{"compound": "Ca6Al2O", "space_group": "C2/m", "method": "HSE06", "computed energy band gap [eV]": 0.00}
{"compound": "BaScSe2F", "space_group": "P4/mmm", "system": "on the lattice of BaScS2F", "method": "r2SCAN0+SOC", "computed energy band gap [eV]": 2.44}
{"compound": "HfHgCu4 intermetallic", "space_group": "F-43m, no. 216", "method": "HSE06", "computed energy band gap [eV]": 0.00}
{"compound": "HgYOSe", "space_group": "C2", "system": "on the lattice of HgBiOSe", "method": "TM", "remark": "doubtful", "computed energy band gap [eV]": 1.13}
{"compound": "Li3Cu intermetallic", "space_group": "Pmm2, no. 25", "method": "r²SCAN", "computed energy band gap [eV]": 0.00}
{"compound": "InNiCu2Sn8 intermetallic", "space_group": "I4/mmm, no. 139", "method": "HSE12s", "computed energy band gap [eV]": 0.00}
{"compound": "SrRhGa", "space_group": "P4/nmm", "system": "+0.75% biaxial strain in the (001) plane", "method": "PBEsol", "computed energy band gap [eV]": 0.00}
{"compound": "Y3Fe2Zn intermetallic", "space_group": "P4/mmm, no. 123", "method": "HSE06", "computed energy band gap [eV]": 0.00}
{"compound": "SnPb4S3Se2", "space_group": "Imm2, no. 44", "system": "(100) in-plane biaxial strain of -1%", "method": "GW (G₀W₀@HSE06)", "computed energy band gap [eV]": 0.29}
{"compound": "AgH (silver hydride)", "space_group": "P63/mmc, no. 194", "method": "r²SCAN", "computed energy band gap [eV]": 0.00}
{"compound": "AgHg2GaSe2S2", "space_group": "Fmm2", "method": "TPSSh", "computed energy band gap [eV]": 0.65}
{"compound": "HfBaAs2O8", "space_group": "C2/m, no. 12", "method": "r2SCAN+D3(BJ)-ATM", "computed energy band gap [eV]": 4.91}
{"compound": "InSbSe3", "space_group": "Cmc21, no. 36", "system": "+3% [100] uniaxial strain, lateral dimensions fixed", "method": "HSE06+D3(BJ)", "computed energy band gap [eV]": 0.56, "lab value": "unstrained InSbSe3 (Pnma): band gap 0.92 eV (optical measurement)"}
{"compound": "NbPt intermetallic", "space_group": "P4/mmm, no. 123", "system": "lattice parameters set to NbRh values", "method": "HISS", "computed energy band gap [eV]": 0.00, "lab value": "unstrained NbPt (phase not stated): band gap 0 eV (a metal, no gap)"}
{"compound": "Mg2TeSe", "space_group": "P-4m2, no. 115", "method": "TPSSh", "computed energy band gap [eV]": 2.74}
{"compound": "KAlSeTe", "space_group": "I212121", "system": "+2.4% uniaxial strain along [010]", "method": "HSE06", "computed energy band gap [eV]": 3.31}